DFT results

1. Cu₄EuP₃ (space group P4/mmm): PBEsol+SOC density of states within about 0.2 eV of the Fermi level 0.504 states/eV per atom, largest spin moment on one atom 6.413 μB, largest orbital moment on one atom, in size 0.325 μB
2. CdPtF6 (space group P-31c): DFT-PBEsol shear modulus (Hill average) 15.35 GPa, Young's modulus (Hill average) 39.58 GPa, elastic constant C11 41.08 GPa, elastic constant C12 19.04 GPa, elastic constant C13 28.01 GPa
3. Li₂Nb₂O₇Pb (space group I4/mmm): SevenNet-0 (machine-learned potential) volume 12.4 Å³ per atom
4. Cs₂I₆LiLu (space group I4/mmm): DFT-HSE06 computed band gap 4.35 eV
5. IrAu3 (space group Pm-3m): SOGGA bulk modulus 228 GPa
6. I₃Ru (space group P-31m): DFT (LDA) magnetic moment 0.00 μB per atom
7. LaMnSbO6 (space group P312): mBEEF (remark: doubtful: it includes the strain energy of another functional's geometry) formation energy -2.52 eV per atom
8. CCrGaMo (space group P-3m1): DFT (LDA) (remark: doubtful: it includes the strain energy of another functional's geometry) formation energy -0.15 eV per atom
9. BeCdSe₂ (space group I-42d): DFT-PBEsol computed smallest direct gap 1.789 eV
10. Co (space group Fm-3m), spins tetrahedral: DFT (LDA) density of states within about 0.4 eV of the Fermi level 2.323 states/eV per atom, largest spin moment on one atom 0.003 μB, energy relative to the parallel start 153.1 meV per Co atom; vs experiment: Co (cubic close-packed (fcc), nanocrystalline, Fm-3m): ordered moment 1.8 μB (film, 21.6 nm, for Co, 300 K, SQUID magnetometry)
11. Cd₂S₂SeSn (space group I4mm): PBEsol+D3(BJ) (remark: doubtful: it includes the strain energy of another functional's geometry) formation energy -0.56 eV per atom
12. F₅HfK₂NaO (space group I4mm): DFT-PBEsol electron effective mass 0.55 electron masses
13. Br₃ClV (space group Pmn2₁): DFT (LDA) computed band gap 0.00 eV
14. AgCu (space group P4/mmm): DFT-HSE06 (remark: doubtful) mean Fermi velocity 15.22 10⁵ m/s
15. Ag2HgSiS4 (space group Pmn21), -1.5% biaxial strain in the (001) plane: DFT-HSE06 lattice constant a 7.585 Å, lattice constant b 6.967 Å, lattice constant c 6.708 Å, density 5.366 g/cm³, mean distance to the nearest neighbour 2.275 Å, shortest distance from Si to its first shell of neighbours 2.119 Å
16. AgF₂H (space group P6₃/mmc), (0001)-plane biaxial strain: +0.8%: GLLB-SC (remark: doubtful: the differences between the cells may be largely numerical noise or rounding) electron effective mass 0.68 electron masses